First-principles data

r2SCANh, of the electrons alone, at long wavelengths gives MgSn(BO3)2 [R-3] an optical anisotropy Δn of 0.113 and a refractive index (RI) of 1.756.
r2SCAN+rVV10 predicts that tetragonal Li$_3$Pd$_4$Te [I4/mmm] has an E$_f$ of -0.5 eV atom⁻¹.
TASK gives rock salt MgS a theoretical energy band gap of 5.0 eV.
In the lab, KTaO3 (Pm-3m) shows a formation enthalpy of -1408 kJ/mol (perovskite, powder, calorimetry). r2SCANh predicts that KTaO3 [Pm-3m] has an E$_f$ of -2.9 eV atom⁻¹.
In experiments on ZrSeS (P-3m1), the band gap is 1.46 eV (single crystal, n-type, approximate). G0W0 with the Wannier-Mott model (from r2SCAN) gives trigonal ZrSeS [P3m1] (remark: estimated for the indirect exciton, with the direct one at 2.21 eV, and with the binding by the Wannier-Mott model) a theoretical optical bandgap at the G0W0/BSE level of 1.52 eV.
r2SCAN+U gives orthorhombic Ni$_5$ZrO$_4$(BO$_3$)$_2$ [Pmc2$_1$] a density of 5.27 g cm⁻³ and an energy relative to competing phases of 51 meV atom⁻¹.
r2SCAN meta-GGA predicts that monoclinic Ca(BrO$_3$)$_2$·H$_2$O [P2$_1$/c] has a bulk elastic modulus of 32 GPa.
r2SCAN meta-GGA predicts that ErCu4Cd [F-43m] has a ratio of the two largest principal plasma energies (smaller/larger) of 1, a flat-surface solar absorptance of 38 %, a daylight transmittance at a film thickness of 10 nm of 23 %, a plasmonic figure of merit −ε′/ε″ at 800 nm of 0.00, a R(800 nm) of 56 % and a variation of reflectance R with polarisation at 800 nm of 0 points.
r2SCAN+U, with HSE06's ε∞ gives γ-Fe$_2$SiO$_4$ [Fd$\bar{3}$m] a frequency of the highest optical mode at the Γ point (LO–TO splitting included) of 949 1/cm and a width of the negative-permittivity region between 770 and 1250 cm⁻¹ of 123.5 1/cm.
r2SCAN+rVV10 predicts that hexagonal TlMo$_3$S$_3$ [P6$_3$/m] has a theoretical energy band gap of 0.0 eV.
r2SCAN meta-GGA predicts that YPO4 [P6422] has a magnetization M of 0.0 μB per atom.
r2SCAN meta-GGA predicts that orthorhombic Nd$_2$RuC$_4$(010) surface [Ibam] has a surface energy σ of 0.9 J/m².
r2SCAN meta-GGA predicts that cubic Ca$_3$Ni$_4$Sn$_4$ [I$\bar{4}$3m] has a mean imaginary relative permittivity ε″ due to interband transitions in the 800–2500 nm range of 31.3, a ⟨σ$_{abs}$⟩/V over the 700–1350 nm band for a small sphere in H₂O of 5.3 μm² per μm³ and a ⟨σ$_{abs}$⟩/V over the 400–700 nm band for a small sphere in H₂O of 17.3 μm² per μm³.
r2SCAN+rVV10 gives tetragonal Ca$_2$PbSnTe$_4$ [P4/mmm] a cell volume per atom of 33 A^3/atom.
r2SCAN meta-GGA predicts that orthorhombic Sr$_3$Ir [Cmcm] has a density of 5.15 g cm⁻³, an energy relative to competing phases of 48 meV atom⁻¹, a cohesive energy per atom of 3.30 eV atom⁻¹ and a density of states at the Fermi level of 0.58 per eV per atom.
strained cells' stresses (r2SCAN) gives tetragonal Cu$_2$ZnSnS$_4$ [I$\bar{4}$] (temperature: 300, bands: hse06, carriers: electrons, doping: 19) a longitudinal elastic modulus (AMSET input) of 120 GPa.
r2SCAN+rVV10 predicts that Sn(SeO4)2 [C2/c] has an E$_f$ of -0.8 eV atom⁻¹.
r2SCAN meta-GGA predicts that ScTiSn [P4/nmm] has a shear elastic modulus of 42 GPa and an elastic modulus of 108 GPa.
r2SCAN meta-GGA predicts that fcc Y(100) surface [Fm$\bar{3}$m] has a surface energy σ of 1.0 J/m².
r2SCAN meta-GGA predicts that rhombohedral Bi$_6$NbO$_{12}$ [R$\bar{3}$] has an E$_f$ of -1.5 eV atom⁻¹.
r2SCAN meta-GGA predicts that hexagonal Sc$_3$Ni$_2$Zn$_3$ [P$\bar{6}$2m] has a lowest principal value of ρ$_e$-ph at 300 K from r2SCAN with any correction for spin-orbit interaction of 31.38 micro-ohm cm.
r2SCAN meta-GGA predicts that beta-Ge$_3$N$_4$(10$\bar{1}$0) surface (remark: may be polar) has a surface energy σ of 1.8 J/m².
Boltzmann equation in r2SCAN+U predicts that rhombohedral NiGeO$_3$ [R$\bar{3}$] (remark: without scattering by spins) has a ratio of maximum to minimum directional lattice thermal conductivity at 300 K from the Boltzmann transport equation with r2SCAN+U of 1.13, a lowest directional κ$_L$ at 300 K (r2SCAN+U, phonon BTE) of 16.64 W/m·K and an average lattice thermal conductivity at 300 K (r2SCAN+U) of 18.1 W/m·K.
r2SCAN meta-GGA gives Sc3SeS2 [P-3m1] a mean linear thermal expansion coefficient at 300 K within the full quasi-harmonic approximation (r2SCAN) of 14.2 ppm/°C, a percentage of the positive CTE contribution offset by negative-Grüneisen modes at 300 K (r2SCAN) of 0.00 % and an absolute difference between the r2SCAN mean linear thermal expansion coefficient at 300 K and 21 × 10⁻⁶/K of 7.7 ppm/°C.